DFT results

HSE06 hybrid DFT predicts that NbS₂ICl (P1̄) has a calculated smallest direct gap of 2.48 eV, a bandgap calculated with spin–orbit coupling (SOC) of 2.27 eV and a calculated spin-orbit-corrected direct band-gap energy of 2.46 eV.

HSE06 hybrid DFT predicts that AgInCl4 (P-42c) has a calculated smallest direct gap of 3.79 eV and a bandgap calculated with spin–orbit coupling (SOC) of 3.72 eV.

HSE06 hybrid DFT predicts that Rb₂MgNp₃O₁₂ (R3̄m) has a calculated smallest direct gap of 2.88 eV.

HSE06 hybrid DFT gives Gd₇CoI₁₂ (P1) a calculated smallest direct gap of 0.48 eV and a bandgap calculated with spin–orbit coupling (SOC) of 0.47 eV.

r2SCAN+rVV10 predicts that Ac₂SnBr₈ (C2/m) has a calculated smallest direct gap of 3.08 eV and a bandgap calculated with spin–orbit coupling (SOC) of 2.78 eV.

HSE06 hybrid DFT gives Mg2AlO2(BO3) (Pbam) a calculated smallest direct gap of 7.30 eV and a bandgap calculated with spin–orbit coupling (SOC) of 7.27 eV.

r2SCAN+rVV10 predicts that K₂AuSb (Cmcm) has a calculated smallest direct gap of 1.28 eV and a bandgap calculated with spin–orbit coupling (SOC) of 1.09 eV.

HSE06 hybrid DFT predicts that C₁₀H₁₀Cl₂N₂OS (P1̄) has a calculated smallest direct gap of 3.62 eV and a bandgap calculated with spin–orbit coupling (SOC) of 3.62 eV.

HSE06 hybrid DFT gives NaLiUSe₃ (C2/m) a calculated smallest direct gap of 2.24 eV.

HSE06 hybrid DFT gives AuF₄ (Fdd2) a calculated smallest direct gap of 2.09 eV and a bandgap calculated with spin–orbit coupling (SOC) of 1.90 eV.

r2SCAN+U+rVV10 gives RbMnBr₂Cl (R3̄m) a calculated smallest direct gap of 4.00 eV.

HSE06 hybrid DFT gives W₂TeSe₃ (P3m1) a calculated smallest direct gap of 1.47 eV, a bandgap calculated with spin–orbit coupling (SOC) of 1.18 eV and a calculated spin-orbit-corrected direct band-gap energy of 1.18 eV.

r2SCAN+rVV10 predicts that Rb₂CuAlP₂ (Ibam) has a calculated smallest direct gap of 1.01 eV.

HSE06 hybrid DFT gives MgB₄O₅(OH)₄·7H₂O (P1̄) a calculated smallest direct gap of 7.15 eV and a bandgap calculated with spin–orbit coupling (SOC) of 7.15 eV.

HSE06 hybrid DFT gives C₁₀H₄Ba₂O₉ (C2/c) a calculated smallest direct gap of 3.77 eV and a bandgap calculated with spin–orbit coupling (SOC) of 3.75 eV.

r2SCAN+U gives LaCrIrO₆ (P3̄1c) a calculated smallest direct gap of 0.66 eV and a bandgap calculated with spin–orbit coupling (SOC) of 0.53 eV.

HSE06 hybrid DFT predicts that RbNaLiAs (R3m) has a calculated smallest direct gap of 0.52 eV, a bandgap calculated with spin–orbit coupling (SOC) of 0.39 eV and a calculated spin-orbit-corrected direct band-gap energy of 0.43 eV.

HSE06 hybrid DFT gives InS (Pnnm) a calculated smallest direct gap of 2.54 eV and a bandgap calculated with spin–orbit coupling (SOC) of 2.20 eV. As measured, it has a smallest direct gap of 2.44 eV (single crystal, 300 K, optical measurements) and a band gap of 1.9 eV (single crystal, 300 K, optical measurements).

r2SCAN meta-GGA predicts that Cs₂Mg₃NpF₁₂ (R3̄m) has a calculated smallest direct gap of 1.98 eV and a bandgap calculated with spin–orbit coupling (SOC) of 1.78 eV.

HSE06 hybrid DFT gives Tl₃Ge₂Br₂Cl₅ (I4/mmm) a calculated smallest direct gap of 1.72 eV, a bandgap calculated with spin–orbit coupling (SOC) of 1.65 eV and a calculated spin-orbit-corrected direct band-gap energy of 1.65 eV.

HSE06 hybrid DFT predicts that RbNaCeS₃ (P2₁/m) has a calculated smallest direct gap of 2.33 eV, a bandgap calculated with spin–orbit coupling (SOC) of 2.10 eV and a calculated spin-orbit-corrected direct band-gap energy of 2.21 eV.

GW (G₀W₀@r2SCAN) gives Sr(BrO₃)₂ (Cc) a calculated smallest direct gap of 7.60 eV, a quasiparticle weight at the valence band maximum of 0.78, a QP weight at the CBM of 0.83, a bandgap calculated with spin–orbit coupling (SOC) of 7.56 eV and a calculated spin-orbit-corrected direct band-gap energy of 7.56 eV.

HSE06 hybrid DFT predicts that Li2HfTiPt2Ga2 (P-4m2) has a calculated smallest direct gap of 2.01 eV, a bandgap calculated with spin–orbit coupling (SOC) of 1.70 eV and a calculated spin-orbit-corrected direct band-gap energy of 1.92 eV.

r2SCAN+rVV10 predicts that C₇H₈ClNO₂ (P2₁/c) has a calculated smallest direct gap of 3.69 eV.